Calculated properties

1. tetragonal Zr<sub>3</sub>Ga<sub>2</sub> [P4/mbm]: PBEsol electronic DOS in a window of about ±0.2 eV centered on the Fermi energy 1.053 states/eV per atom
2. tetragonal RhNi<sub>2</sub>Cu<sub>2</sub>Al<sub>5</sub> [P4mm]: r2SCAN electronic DOS in a window of about ±0.2 eV centered on the Fermi energy 0.332 states/eV per atom
3. tetragonal Zr<sub>2</sub>MoGe<sub>2</sub> [P4/mbm], biaxially strained by +3% in the (100) plane, cell otherwise fixed: WC (remark: doubtful: the k-mesh, or the interpolation on it, may be too coarse) electronic DOS in a window of about ±0.2 eV centered on the Fermi energy 0.350 states/eV per atom
4. HfCo2Al5 [I4/mmm]: N12 electronic DOS in a window of about ±0.2 eV centered on the Fermi energy 0.474 states/eV per atom
5. trigonal BaCaCu<sub>2</sub>As<sub>2</sub> [P-3m1]: LDA electronic DOS in a window of about ±0.2 eV centered on the Fermi energy 0.148 states/eV per atom
6. Ag5In2Sn2 [P-3m1], at 0.5 GPa: SG4 (remark: doubtful: the average over energy may be far from the value at the Fermi level itself, and can even change the other way) electronic DOS in a window of about ±0.2 eV centered on the Fermi energy 0.278 states/eV per atom
7. cubic LiIrNiGa [F-43m], in the MgIrNiGa lattice: r2SCAN electronic DOS in a window of about ±0.2 eV centered on the Fermi energy 0.370 states/eV per atom, ⟨v<sub>F</sub>⟩ 6.309 10⁵ m/s, maximum site-projected spin moment 0.078 μ_B
8. trigonal Co<sub>2</sub>AlGa<sub>2</sub> [P-3m1], in the Co<sub>2</sub>AlSi<sub>2</sub> lattice: r2SCAN+rVV10 electronic DOS in a window of about ±0.2 eV centered on the Fermi energy 0.684 states/eV per atom
9. In5AsSb4 [R-3m], at 6 GPa: PBEsol electronic DOS in a window of about ±0.2 eV centered on the Fermi energy 0.564 states/eV per atom
10. orthorhombic SrRuO<sub>3</sub> [Imma], (010) in-plane biaxial strain of +2%: PBEsol electronic DOS in a window of about ±0.2 eV centered on the Fermi energy 0.503 states/eV per atom, spin polarization near the Fermi level -17.67 %, maximum site-projected spin moment 1.241 μ_B, elastic strain energy 10.12 meV/atom, ⟨σ<sub>∥</sub>⟩ (tension positive) 6.728 GPa [experiment: unstrained SrRuO3 (Pnma): ordered moment 1.4 μB (for Ru, neutron powder diffraction)]
11. orthorhombic Mn<sub>2</sub>CoPt<sub>2</sub>Pd<sub>3</sub> [Amm2], under 5 GPa pressure: PBEsol electronic DOS in a window of about ±0.2 eV centered on the Fermi energy 1.104 states/eV per atom, spin polarization near the Fermi level 4.58 %, maximum site-projected spin moment 3.540 μ_B
12. tetragonal MgCuZn<sub>2</sub>O<sub>4</sub> [I-42m]: PBEsol+SOC electronic DOS in a window of about ±0.2 eV centered on the Fermi energy 0.634 states/eV per atom, maximum site-projected spin moment 0.554 μ_B, largest absolute orbital contribution to an atom's magnetic moment 0.156 μ_B
13. CsCl-type AgSc: r2SCAN electronic DOS in a window of about ±0.2 eV centered on the Fermi energy 0.709 states/eV per atom, ⟨v<sub>F</sub>⟩ 5.266 10⁵ m/s
14. Cu3Ti-type Cu<sub>3</sub>Sn, +2.4% uniaxial deformation along [010]: OFR2 electronic DOS in a window of about ±0.2 eV centered on the Fermi energy 0.265 states/eV per atom
15. rhombohedral La<sub>2</sub>InTe [R-3m]: PBEsol+SOC electronic DOS in a window of about ±0.2 eV centered on the Fermi energy 0.612 states/eV per atom
16. monoclinic Pt<sub>3</sub>Si, (001) in-plane biaxial strain of -0.75%: r2SCAN electronic DOS in a window of about ±0.2 eV centered on the Fermi energy 0.196 states/eV per atom, elastic strain energy 1.389 meV/atom, ⟨σ<sub>∥</sub>⟩ (tension positive) -1.982 GPa
17. Ge4SiC [P3m1]: WC electronic DOS in a window of about ±0.2 eV centered on the Fermi energy 0.133 states/eV per atom
18. orthorhombic BaCa<sub>2</sub>Sn [Cmcm], (001) in-plane biaxial strain of +0.8%: r2SCAN electronic DOS in a window of about ±0.2 eV centered on the Fermi energy 0.335 states/eV per atom, elastic strain energy 0.525 meV/atom, ⟨σ<sub>∥</sub>⟩ (tension positive) 0.271 GPa
19. cubic CdO [Fm-3m], biaxially strained by +1.6% in the (001) plane, cell otherwise fixed: LDA electronic DOS in a window of about ±0.2 eV centered on the Fermi energy 0.248 states/eV per atom, ⟨v<sub>F</sub>⟩ 2.234 10⁵ m/s, elastic strain energy 7.061 meV/atom, ⟨σ<sub>∥</sub>⟩ (tension positive) 5.354 GPa
20. tetragonal RhAu<sub>8</sub> [I4/mmm], +3% uniaxial deformation along [001]: LDA electronic DOS in a window of about ±0.2 eV centered on the Fermi energy 0.476 states/eV per atom
21. monoclinic PdNb<sub>2</sub>Se<sub>6</sub> [C2/m], (100) in-plane biaxial strain of +1.5%: r2SCAN electronic DOS in a window of about ±0.2 eV centered on the Fermi energy 0.536 states/eV per atom
22. cubic ZrAu<sub>2</sub>Al [Fm-3m]: TM electronic DOS in a window of about ±0.2 eV centered on the Fermi energy 0.349 states/eV per atom
23. tetragonal SrAl<sub>6</sub> [P4/mmm]: HSE06 electronic DOS in a window of about ±0.2 eV centered on the Fermi energy 0.245 states/eV per atom
24. Co3Ni [P-6m2], +1% biaxial strain in the (0001) plane, other dimensions held: PBEsol+SOC electronic DOS in a window of about ±0.2 eV centered on the Fermi energy 0.992 states/eV per atom, maximum site-projected spin moment 1.649 μ_B, largest absolute orbital contribution to an atom's magnetic moment 0.074 μ_B
25. tetragonal TaNi<sub>3</sub>AlGa [P4mm]: LDA electronic DOS in a window of about ±0.2 eV centered on the Fermi energy 0.683 states/eV per atom
26. hexagonal Ti<sub>5</sub>Si [P-62m], under 5 GPa pressure: MVS electronic DOS in a window of about ±0.2 eV centered on the Fermi energy 0.929 states/eV per atom
27. tetragonal Mn<sub>2</sub>Fe<sub>3</sub>Ni<sub>5</sub> [P4/mmm]: AM05 electronic DOS in a window of about ±0.2 eV centered on the Fermi energy 1.113 states/eV per atom, spin polarization near the Fermi level 25.25 %, maximum site-projected spin moment 2.522 μ_B
28. MnNi3Se2S2 [Cmm2]: optB86b-vdW electronic DOS in a window of about ±0.2 eV centered on the Fermi energy 0.548 states/eV per atom
29. CoCu7 [Fm-3m]: r2SCAN (remark: not the ground state) electronic DOS in a window of about ±0.2 eV centered on the Fermi energy 0.332 states/eV per atom, spin polarization near the Fermi level -11.47 %, maximum site-projected spin moment 1.803 μ_B
30. bcc Cu: LDA electronic DOS in a window of about ±0.2 eV centered on the Fermi energy 0.298 states/eV per atom, ⟨v<sub>F</sub>⟩ 11.08 10⁵ m/s, energy relative to the face-centred cubic (fcc) structure 35.93 meV/atom
31. tetragonal Ru<sub>2</sub>CoAl<sub>2</sub> [I4/mmm]: TASK electronic DOS in a window of about ±0.2 eV centered on the Fermi energy 0.673 states/eV per atom, spin polarization near the Fermi level -57.60 %, maximum site-projected spin moment 2.367 μ_B
32. In5PSb4 [Cmmm]: r2SCAN electronic DOS in a window of about ±0.2 eV centered on the Fermi energy 0.447 states/eV per atom